CdHgZn2S4 (P3m1) was studied in DFT-r2SCAN, where its V/N equals 22.5 Å3/atom. ZnPb2SeTe2 (No. 119) was studied in DFT-HSE06, where its V/N equals 38.3 Å3/atom. Within DFT-PBEsol, OsCuLa2Si6 (No. 38) is found to have a V/N of 17.6 Å3/atom. NbInO4 (No. 216) was studied in BEEF-vdW, where its V/N equals 30.3 Å3/atom. In experiments on NbInO4 (P2/c), the volume is 11.96 Å³/atom (diffraction). Within rVV10, ZnAuTa2 (No. 123) is found to have a V/N of 17.2 Å3/atom. tetragonal SiS2 (ε_[110] = +1.5%, uniaxial) was studied in AM05, where its V/N equals 22.4 Å3/atom. Measurements on unstrained SiS2 (I-42d) find a volume of 21.34 Å³/atom (diffraction). Ge3Si11 (No. 160) (ε_[1-100] = +1.6%, uniaxial) was studied in DFT-PBEsol, where its V/N equals 20.7 Å3/atom. Within rigid-ion Morse (force field), cubic MgSiO3 perovskite is found to have a V/N of 9.1 Å3/atom. When MgSiO3 (Pbca) is measured, the volume is 10.41 Å³/atom (diffraction). Within DFT-HSE06, BaPt3 (R-3m) is found to have a V/N of 24.6 Å3/atom. NiRbSbF6 (No. 143) was studied in DFT-r2SCAN, where its V/N equals 17.0 Å3/atom. ScBN2 (No. 10) was studied in DFT-r2SCAN, where its V/N equals 10.2 Å3/atom. TiPtHg (P4/nmm) was studied in r2SCAN+SOC, where its V/N equals 17.6 Å3/atom. Within DFT-r2SCAN, MgCd2ZnSe4 (Pm) is found to have a V/N of 26.6 Å3/atom. Within vdW-DF2, VS (No. 62) (-0.5% (001) biaxial strain) is found to have a V/N of 15.1 Å3/atom. Experimentally, unstrained VS (Pnma) has a volume of 14.11 Å³/atom (diffraction). PbAg2SiS2Se2 (No. 42) was studied in DFT-HSE06, where its V/N equals 25.2 Å3/atom. NbFrN2 (No. 227) was studied in LDA+SOC, where its V/N equals 21.4 Å3/atom. Within MACE-MPA-0+D3(BJ) (machine-learned potential), zincblende ZnSe (under 2 GPa) is found to have a V/N of 22.2 Å3/atom. Experimentally, ZnSe (F-43m) at ambient pressure has a volume of 22.55 Å³/atom (diffraction). Within optPBE-vdW, Co4AgNb (No. 216) is found to have a V/N of 12.8 Å3/atom. Within DFT-r2SCAN, Bi2ScAlO6 (R3) is found to have a V/N of 12.4 Å3/atom. SrMgAl2Ge2 (P-3m1) was studied in SCAN, where its V/N equals 21.5 Å3/atom. Within SevenNet-l3i5+D3(BJ) (machine-learned potential), Al2GaScN4 (No. 8) (ε_[001] = -1%, uniaxial) is found to have a V/N of 11.6 Å3/atom. Within DFT-HSE06, Rb4RhO4 (C2/m) is found to have a V/N of 21.6 Å3/atom. Within MACE-MPA-0 (machine-learned potential), Nb4Rh4Sn3Sb (P-43m) is found to have a V/N of 19.9 Å3/atom. Li2Ni3Ba (No. 191) was studied in AM05, where its V/N equals 15.2 Å3/atom. Within PET-OMAD-S (machine-learned potential), RhMo2Ta3 (No. 123) is found to have a V/N of 16.1 Å3/atom. GaHg2AgS4 (No. 121) was studied in DFT-PBEsol, where its V/N equals 23.1 Å3/atom. Ga5N3As2 (No. 160) was studied in DFT-PBEsol, where its V/N equals 15.4 Å3/atom. Within DFT-r2SCAN, SnAg5 (No. 189) is found to have a V/N of 18.2 Å3/atom. Within DFT-r2SCAN, Ca2Mg3Pd2 (C2/m) is found to have a V/N of 22.8 Å3/atom. Al3PtRhRu (No. 38) (-3% (001) biaxial strain) was studied in DFT-PBEsol, where its V/N equals 12.9 Å3/atom. rhombohedral TiBaO3 (ε_[11-20] = +1.5%, uniaxial) was studied in DFT-PBEsol, where its V/N equals 12.8 Å3/atom. Experimentally, unstrained TiBaO3 (R3m) has a volume of 12.83 Å³/atom (diffraction). Zn2Cd3Se3STe (No. 8) (ε_[010] = +2%, uniaxial) was studied in DFT-PBEsol, where its V/N equals 26.1 Å3/atom.